Calculations on SnHf2N MAX phase with DFT (r2SCAN) yield a formation energy of -1.09 eV per atom.
Calculations on NbTi4N4 (I4/m, No. 87) with DFT (r2SCAN) yield a formation energy of -1.71 eV per atom.
Calculations on WNa3N3 (Cc, No. 9) with HSE06+D3 yield a formation energy of -0.50 eV per atom. Experiment gives it a formation enthalpy of -358.7 kJ/mol (high-temperature calorimetry).
Calculations on Li2HfP2 (P-4m2) with r²SCAN+rVV10 yield a formation energy of -0.80 eV per atom.
Calculations on Na2Ge(OH)6 (sodium hexahydroxogermanate) (R-3, No. 148) with r²SCAN+rVV10 yield a formation energy of -1.46 eV per atom.
Calculations on Al5IrZr (P4/mmm, No. 123) with DFT (r2SCAN) yield a formation energy of -0.70 eV per atom.
With DFT (r2SCAN), we obtain for BiLuSrBaO6 (F-43m, No. 216) a formation energy of -2.63 eV per atom.
With hybrid DFT (HSE06), we obtain for LiBeSb (P63mc) a formation energy of -0.34 eV per atom.
Calculations on ScZr5N6 (C2/m) with DFT (r2SCAN) yield a formation energy of -2.00 eV per atom.
Calculations on YAl3N4 (Cm) with r²SCANh yield a formation energy of -1.45 eV per atom.
Calculations on NbSe2Cl2 (P-1, No. 2) with r²SCAN+rVV10 yield a formation energy of -1.17 eV per atom.
With DFT (r2SCAN), we obtain for RhCr8 (I4/mmm, No. 139) a formation energy of 0.02 eV per atom.
With DFT (r2SCAN), we obtain for InCdNa3 (P2_1/m, No. 11) a formation energy of -0.15 eV per atom.
Calculations on L12 Ni3Ge (Pm-3m) with DFT (PBEsol) yield a formation energy of -0.34 eV per atom. In experiments on Ni3Ge (Pm-3m), the formation enthalpy is -117 kJ/mol.
Calculations on ZnLaGe2 (P2_1/m, No. 11) with DFT (r2SCAN) yield a formation energy of -0.60 eV per atom.
With r²SCAN+U, we obtain for NbMnLaCaO6 (P2_1, No. 4) a formation energy of -3.20 eV per atom.
Calculations on Sn2Zr (Fddd, No. 70) with r²SCAN+rVV10 yield a formation energy of -0.49 eV per atom.
With DFT (r2SCAN), we obtain for Bi2Ca3Ge3O12 (Ia-3d, No. 230) a formation energy of -2.20 eV per atom.
With r²SCAN+U, we obtain for FeZnF4 (P2/c, No. 13) a formation energy of -2.56 eV per atom.
Calculations on ordered InSe0.75S0.25 (P6_3mc, No. 186) with DFT (r2SCAN) yield a formation energy of -0.68 eV per atom.
Calculations on La2ON (R-3m, No. 166) with DFT (r2SCAN) yield a formation energy of -2.38 eV per atom.
Calculations on CdCu2GeTeS3 (Cm, No. 8) with DFT (r2SCAN) yield a formation energy of -0.42 eV per atom.
With DFT (r2SCAN), we obtain for AuCu3-type Tl3Y a formation energy of -0.30 eV per atom.
With DFT (r2SCAN), we obtain for Bi3Ba5O11 (Amm2, No. 38) a formation energy of -2.10 eV per atom.
With r²SCAN+rVV10, we obtain for As2Te2S (R-3m, No. 166) a formation energy of -0.04 eV per atom.
Calculations on Ta3NbV4O20 (Pm) with r²SCAN+rVV10 yield a formation energy of -2.81 eV per atom.
With r²SCAN+rVV10, we obtain for Cu3VTe2S2 (Cmm2) a formation energy of -0.48 eV per atom.
With r²SCAN0, we obtain for CaSc2O4 (calcium scandate) (Pnma, No. 62) a formation energy of -3.76 eV per atom.
Calculations on beta-ZrSi (Cmcm) with DFT (r2SCAN) yield a formation energy of -0.98 eV per atom. As measured, ZrSi (FeB type, Pnma) has a formation enthalpy of -37 kcal/mol, or -0.802 eV/atom (298 K).
With PBE0, we obtain for Hf4CaN6 (Cmcm, No. 63) a formation energy of -1.71 eV per atom.
Calculations on Ti8C3N4 (R-3m) with DFT (r2SCAN) yield a formation energy of -1.51 eV per atom.
With optB86b-vdW, we obtain for SnZrTe4 (Cmc2_1, No. 36) a formation energy of -0.55 eV per atom.